Simulation summary

With DFT-PBEsol, we obtain for monoclinic CsAgS₃ in C2/c a volume per atom of 27 Å^3/atom.

Calculations on monoclinic ScCr₂Te₄ in C2/m with TM yield a N(E) within ~0.2 eV of EF of 0.448 states/eV per atom, a spin polarization near EF of 84.04 % and a largest local spin magnetic moment μ_spin of 3.404 μ_B.

With B1WC, we obtain for neutral interstitial fluorine (Fᵢ) in orthorhombic Cu₂MnGeSe₄ in Pmn2₁ (32-atom cell) a calculated largest spacing between adjacent energy levels near the Fermi level of 0.635 eV, a calculated HOMO-LUMO gap of 0.000 eV, a total magnetic moment per cell of 19 μ_B and a largest local spin magnetic moment μ_spin of 4.380 μ_B. Experiment gives undoped Cu2MnGeSe4 (Pmn21) a band gap of 1.48 eV.

With DFT (r2SCAN), we obtain for orthorhombic RbFeS₂ in Immm a calculated largest spacing between adjacent energy levels near the Fermi level of 1.308 eV and a calculated HOMO-LUMO gap of 1.308 eV.

With DFT-PBEsol, we obtain for arsenic replacing tin (As_Sn) (next to 6 Nb and 6 Sn) in trigonal Nb₃TiC₂Sn₂ in P3m1 (1 in 8) a N(E) within ~0.4 eV of EF of 0.506 states/eV per atom.

Calculations on a neutral Rh-on-Bi antisite in RhBiS2 in R-3m (28-atom cell) with DFT (r2SCAN) yield an average nearest-neighbor outward relaxation at the defect site of -0.194 Å and a largest displacement magnitude among host-lattice atoms of 0.472 Å.

Calculations on lutetium replacing scandium (Lu_Sc) (site 2 of 2) in monoclinic Sc₆GeSe₂S₃ in C2/m (1 in 18) with DFT-PBEsol yield an energy of substitution of 0.1 eV.

Calculations on a neutral selenium-site vacancy (V_Se) (site 2 of 2) in trigonal MoSeTe in P3̄m1 (36-atom cell) with hybrid DFT (HSE06) (remark: doubtful) yield a total magnetic moment per cell of 0.500 μ_B and a largest local spin magnetic moment μ_spin of 0.189 μ_B.